Computed values

When NbVAu2 [P4/mmm] is calculated with PET-OMat-S (machine-learned potential), the volume is 17 Å³/atom.

We ran DFT-LDA on AuS [C2/m] (-0.75% biaxial strain in the (100) plane) (remark: doubtful: it relaxed to a cell whose proportions differ from the given one's by over 8%) and found that its volume is 19 Å³/atom.

We ran r²SCAN on ordered Si0.5Sn0.5 [P-6m2] (biaxial ε∥ = -0.8%, (0001) plane) and found that its volume is 27 Å³/atom.

When Tl2GeCl5Br [I4mm] is calculated with PET-OMAD-S (machine-learned potential), the volume is 26 Å³/atom.

We ran HSE on Sn4S5 [I4/m] (biaxial ε∥ = -1.2%, (110) plane) and found that its volume is 24 Å³/atom.

We ran MS-B86bl on In4Te3N [Pm-3m] and found that its volume is 27 Å³/atom.

We ran MS1 on Mg4SnS5 [Immm] and found that its volume is 19 Å³/atom.

We ran rev-vdW-DF2 on LaPtI [P-3m1] (+0.75% biaxial strain in the (0001) plane) and found that its volume is 33 Å³/atom.

We ran PET-OMAD-S+D3(BJ) (machine-learned potential) on ZrTeS4 [C2/m] and found that its volume is 22 Å³/atom.

We ran HSE on Na2TeO4 [I4/mmm] and found that its volume is 13 Å³/atom. In the lab, Na2TeO4 (Pbcn) shows a volume of 13.22 Å³/atom (diffraction).

We ran PBEsol+U on Ti2B [R-3m] and found that its volume is 14 Å³/atom.

When KSrI3 [Cmcm] (at 2 GPa) is calculated with PET-MAD-S 1.6 (machine-learned potential), the volume is 39 Å³/atom.